According to GGA-PBE, Z phase (NbCrN) (-0.5% (001) biaxial strain) (remark: without LO-TO splitting) has an ω_max(Γ) of 563 cm⁻¹.
At the SevenNet-l3i5 (machine-learned potential) level, rhombohedral AuCu3O2 in R-3m shows an E_f of -0.32 eV atom⁻¹.
According to r²SCAN, orthorhombic MoReS2Te2 in Imm2 (under biaxial strain of +2% in the (010) plane, other dimensions fixed) has an E_strained − E_unstrained of 8.853 meV/atom and an avg. in-plane stress (+ = tension) of 3.059 GPa.
Measurements on ScAlO3 (Pnma) find a volume of 9.30 Å³/atom (293 K, diffraction). According to rSCAN, ScAlO3 in R3c has an atomic volume of 9.7 Å³ per atom.